First-principles data

| Crystal | Space group | Case | Theory | Remark | Result | measured |
|---|---|---|---|---|---|---|
| IrCaP | P-6m2, hexagonal | - | GGA-PBEsol | - | enthalpy of formation -0.90 eV per atom | - |
| Zr4SiGe7 | Cm, monoclinic | - | GGA-PBEsol | - | compression modulus 121 GPa | - |
| Ba3MoO6 | C2/m | +1.5% biaxial strain in the (001) plane | r²SCAN | - | volume per atom 17.1 Å3/atom | - |
| Sc3MgO | Pm-3m, cubic | [110], [001] shear strain component = +1.5% | GGA-PBEsol | - | lowest ω_opt(Γ) (< 0 if imaginary) 199.1 cm⁻¹ | - |
| anatase HfO2 | - | - | PET-OMAD-S (machine-learned potential) | without LO-TO splitting | maximum zone-center phonon frequency (no LO-TO splitting) 639 cm⁻¹ | HfO2 (P21/c): highest zone-centre phonon 773 cm⁻¹ (Raman scattering) |
| Au2Nb | P6/mmm, hexagonal | at a pressure of 12 GPa | r²SCAN | - | lowest ω_opt(Γ) (< 0 if imaginary) 59.59 cm⁻¹ | - |
| Au5Ag | Cmmm | +1% uniaxial strain along [010], other dimensions held | PET-OMAD-S (machine-learned potential) | - | strain energy 0.869 meV per atom; uniaxial stress (+ tensile, − compressive) 1.645 GPa | - |
| ZnTi3C | Pm-3m, cubic | - | GGA-PBEsol | - | lowest ω_opt(Γ) (< 0 if imaginary) 162.6 cm⁻¹; dimensionless electron–phonon coupling λel-ph 0.309; electronic mean free path ℓ at 300 K 4.387 nm | - |
| TiCu2BaTe3Se | P1, triclinic | - | r²SCAN | - | lowest ω_opt(Γ) (< 0 if imaginary) 24.46 cm⁻¹ | - |
| ZnScBa | P4/mmm, tetragonal | - | r²SCAN | - | density 4.656 g/cc; average nearest-neighbor distance ⟨dNN⟩ 3.174 Å; a 3.568 Å; cell length c 13.87 Å; mean distance between the scandium site and the 5 closest atoms 2.950 Å | - |
| TiSiO4 | F-43m | +1.5% biaxial strain in the (001) plane | GGA-PBEsol | - | theoretical minimum direct band gap 4.202 eV | - |
| Bi3Rb3Te2SSe3 | Cm, monoclinic | lattice fixed to that of K3Bi3Te2SSe3 | HSE06 | - | theoretical minimum direct band gap 1.709 eV | - |